D03 Fe3Ge
functional: SevenNet-0 (machine-learned potential)
volume: 11.8 Å³/atom
lab value: Fe3Ge (P63/mmc): volume = 12.21 Å³/atom (diffraction)

M-gadolinium niobate, substitutional europium impurity at the gadolinium site (EuGd), on 1 of 4 sublattice sites
functional: TASK
net spin moment of the cell: 27 μB
largest spin moment on one atom: 6.750 μB

W4TaZr (P6_3mc, #186)
functional: HISS
volume: 17.8 Å³/atom

Au4Sr2Ge3As (P-4m2, #115), neutral vacant gold site (VAu) (site 1 of 3), supercell size: 30 atoms
functional: r²SCAN+SOC
density of states within about 0.4 eV of the Fermi level: 0.375 states/eV per atom